PbTiO$_3$/NaSbO$_3$ interface, strained to LaAl$_{0.75}$Ga$_{0.25}$O$_3$ (001); a dielectric-dependent hybrid+SOC; hole barrier from the first layer into the second: 2.46 eV; calculated first layer's gap: 2.16 eV; calculated second layer's gap: 3.94 eV
TiO$_2$(112) [I4$_1$/amd]/BaSrTi$_2$O$_6$(110) [perovskite (100)] heterojunction; r²SCAN+rVV10 with HSE06 band edges; valence offset (film less substrate): -0.292 eV; conduction offset (film less substrate): -0.00490 eV
La$_3$Au/amorphous HfO$_2$; r²SCAN with HSE06 band edges (remark: a learned potential made the glass; doubtful); hole barrier: 4.61 eV
CdCN$_2$(11$\bar{2}$0)/SiGe(110) heterojunction; r²SCAN+rVV10 with HSE06 band edges; valence offset (film less substrate): -1.96 eV; conduction offset (film less substrate): 0.626 eV
Lu3Si5 on SiGe(001); r²SCAN; interface energy: 0.827 J/m²
RbI(110)/cubic GaN(110) interface; r²SCAN+rVV10; work of separation: 0.376 J/m²; shortest distance across: 2.77 Å; interface dipole: -1.32 eV
rock-salt HfN in Fm$\bar{3}$m; r²SCAN; energy of formation: -1.88 eV/atom; vs measured: formation enthalpy = -373.6 kJ/mol (298 K, Kubaschewski thermochemical tables)
SrTiO$_3$(100)/ZnSb(100) interface; r²SCAN+rVV10; work of separation: 0.397 J/m²; shortest distance across: 2.13 Å; interface dipole: -2.07 eV
CdSnAs$_2$(101)/ZrSiO$_4$(100) interface; r²SCAN+rVV10; work of separation: 0.551 J/m²; shortest distance across: 2.37 Å; interface dipole: 0.115 eV
Cu$_2$GeS$_3$(010)/Cu$_2$SiS$_3$(010) heterojunction, lattice match 2; r²SCAN+rVV10 with HSE06 band edges; valence offset (film less substrate): 0.220 eV; conduction offset (film less substrate): -1.06 eV
P63/mmc Ti(10-10) on R-3m CuRhO2(01-12); r²SCAN+rVV10; shortest distance across: 1.86 Å; interface dipole: -0.433 eV
MgS(100)/cubic ZnS(100) interface, lattice match 2; r²SCAN+rVV10; work of separation: 1.02 J/m²; shortest distance across: 2.54 Å; interface dipole: -0.797 eV